Calculated properties

Within r2SCAN+rVV10, the (010) surface of WMoSi4 in Cmmm (15.6 Å film) is found to have a density of states within about 0.2 eV of the Fermi level of 0.210 states/eV per atom. Within RPBE, tetragonal γ-lithium aluminate is found to have a theoretical band gap of 4.87 eV. Mg2Cd2HgTeSe4 in C2 was studied in r2SCAN, where its mean electron effective mass equals 0.14 electron masses. A neutral H interstitial in L12 HfRh3 (rhodium-rich, 32 atoms/cell) was studied in PET-MAD-S 1.6 (machine-learned potential), where its formation energy equals -0.44 eV. Hf1 O8 Ti1 W2 in P1 was studied in MACE-MPA-0 (machine-learned potential), where its bulk modulus equals 173 GPa. Within HSE06@PBE, a (11-20) slab of Al1 Ga1 O3 in R3c (7.3 Å slab) is found to have an electron affinity of 4.42 eV. Fe6 Ge4 Li1 in R-3m was studied in PBEsol, where its volume equals 12.4 Å³ per atom. In experiments on it, the volume is 13.13 Å³/atom (diffraction). Sn replacing Ge in ordered Si0.875Ge0.125 in P-43m (substitution level 1/4) was studied in WC (remark: doubtful: it includes the strain energy of another functional's geometry), where its substitution energy equals 0.49 eV. A (100) slab of Pd1 Pt1 Si2 in Pmn2_1 (5.3 Å slab) was studied in PET-MAD-S 1.6 (machine-learned potential), where its surface energy equals 1.51 J/m². ordered Si0.5Ge2.5N4 in Pm was studied in HSEsol, where its theoretical widest gap near the Fermi level equals 3.881 eV and its theoretical gap between filled and empty levels equals 3.881 eV. Within LDA, Sb replacing Se (next to 3 Zr) in Pt1 S2 Se2 Zr1 in P-3m1 (substitution level 1/16) is found to have a density of states within about 0.4 eV of the Fermi level of 0.196 states/eV per atom. An ultrathin sheet of 3R-niobium diselenide (2-layer-thick film) was studied in LDA (remark: doubtful: the k-mesh, or the interpolation on it, may be too coarse), where its density of states within about 0.2 eV of the Fermi level equals 0.874 states/eV per atom. Within r2SCAN, Ge1 Mg4 N8 Si2 Sn1 in P1 (remark: doubtful: it includes the strain energy of another functional's geometry) is found to have an energy of mixing from Mg2GeSiN4 and Mg2SnSiN4 in the Pc structure of 8.019 meV/atom. The neutral Hf vacancy (site 1 of 2) in Ge1 Hf2 O8 Ti1 in Cm (36-atom supercell) was studied in SCAN (remark: doubtful: the moment doesn't fit the electron count, so bands are partly filled on this k-mesh), where its net spin moment of the cell equals 2.661 μB and its largest spin moment on one atom equals 0.527 μB. ZnAg3 in P63/mmc was studied in r2SCAN, where its lattice constant a equals 5.723 Å and its lattice constant c equals 4.650 Å. SnSi2 in I-4m2 was studied in r2SCAN, where its lattice constant a equals 4.103 Å, its lattice constant c equals 17.54 Å, its density equals 3.933 g/cm³, its mean distance to the nearest neighbour equals 2.493 Å and its mean distance from Sn to its 4 nearest neighbours equals 2.573 Å. A (100) slab of ordered IrGe0.5Si0.5 in P2_1 (9.7 Å slab) was studied in SevenNet-l3i5 (machine-learned potential), where its surface energy equals 1.00 J/m². A (11-20) slab of TiP-type HfAs (7.5 Å slab) was studied in r2SCAN, where its density of states within about 0.2 eV of the Fermi level equals 0.507 states/eV per atom. The (010) surface of TiRuO4 in Cmmm (13.3 Å film) was studied in revPBE, where its density of states within about 0.2 eV of the Fermi level equals 0.529 states/eV per atom, its spin polarisation near the Fermi level equals -20.81 % and its largest spin moment on one atom equals 1.196 μB. An ultrathin sheet of Ga2 In4 Se5 Te1 in Cm (1-layer) was studied in r2SCAN+D3(BJ), where its cleavage energy equals 0.25 J/m². Within PBE, a (001) slab of MnP-type platinum monogermanide in Pnma (9.2 Å slab) is found to have a work function of 4.63 eV. Sc substituting for Ca in CaMgF4 in P4/mmm (1 in 4) was studied in vdW-DF2, where its net spin moment of the cell equals 0.968 μB and its largest spin moment on one atom equals 0.713 μB. Within MACE-MPA-0 (machine-learned potential), a (11-20) slab of ordered Na1.5Li1.5Sb in P3m1 (10.1 Å slab) is found to have a surface energy of 0.33 J/m². Within PBE, the (010) surface of Cd2SnO4 in Pbam (10.0 Å film) is found to have a surface energy of 0.94 J/m². The neutral Sb vacancy (3-fold site) in a sheet of S1 Sb2 Te2 (35-atom simulation cell, with respect to the elemental phases) was studied in PBEsol, where its formation energy equals 1.43 eV. Within PBEsol, Y3Si2I in P-3m1 is found to have a lattice constant a of 4.136 Å, a lattice constant c of 10.61 Å, a density of 4.749 g/cm³, a mean distance to the nearest neighbour of 2.879 Å and a shortest distance between two atoms of 2.774 Å. Within optB88-vdW, La1 Ni2 Pt3 in Cmmm is found to have a theoretical band gap of 0.00 eV. A (10-11) slab of mitrofanovite Pt3Te4 (10.3 Å slab) was studied in PBEsol, where its work function equals 4.80 eV. Within SevenNet-0 (machine-learned potential), Al substituting for Si (site 1 of 2) in BaSrSi4 in P2/m (1 in 16) is found to have a substitution energy of -0.09 eV. Within PBEsol, O substituting for P in TiWCP in R3m (1 in 7) is found to have a lattice constant a of 3.123 Å, a lattice constant c of 17.51 Å, a mean distance from the doped site to its 6 nearest neighbours of 2.539 Å and a change in volume per atom of -0.980 %. Within LAK, a neutral Li interstitial in ordered Sn0.75Ge0.25O2 in P2/m (24-atom simulation cell, with respect to the elemental phases) (remark: doubtful: it includes the strain energy of another functional's geometry) is found to have a formation energy of -0.68 eV. Within PBEsol, a (110) slab of indium phosphide (18.7 Å slab) is found to have an ionization potential of 5.17 eV. Experiment gives the (110) surface of InP (F-43m) an ionisation energy of 5.68 eV (single crystal, (110) face, photoelectric threshold).